Simulation summary

Crystal & Space group & observed & Functional & Calculated energy band gap [eV] \\
\hline
ZnMo$_2$O$_4$ & Fd$\bar{3}$m, no. 227 & - & hybrid DFT (HSE06) & 2.45 \\
SrAl2O4 & P63 & SrAl2O4 (P21): band gap = 6.5 eV & GW (G₀W₀@r²SCAN) & 7.19 \\